Calculated properties

Crystal, Symmetry, Case, Functional, Remark, Result, observed
trigonal HfZr₂CN₂, P3m1, -, DFT (PBEsol), -, density of states within about 0.4 eV of the Fermi level 0.277 states/eV per atom; shear modulus (Hill average) 176.0 GPa; Young's modulus (Hill average) 431.9 GPa; elastic constant C11 491.6 GPa; elastic constant C12 137.1 GPa; elastic constant C13 164.4 GPa, -
orthorhombic Ga₃Al₂As₄Sb, Imm2, -, DFT (PBE), -, mean electron mass 0.04 m_e, -
alpha-cristobalite germanium(IV) oxide, -, "(001)-oriented surface, d_slab = 11.0 Å", HSE06@PBE, -, computed smallest direct gap 3.658 eV, "bulk GeO2 (rutile, P42/mnm): band gap 4.6 eV (single crystal, spectroscopic ellipsometry)"
rhombohedral MgZnO₂, R-3m, "neutral Zn monovacancy, 28-atom supercell, referenced to the pure elements", r2SCAN+D3(BJ), doubtful: it includes the strain energy of another functional's geometry, defect formation energy 5.72 eV, -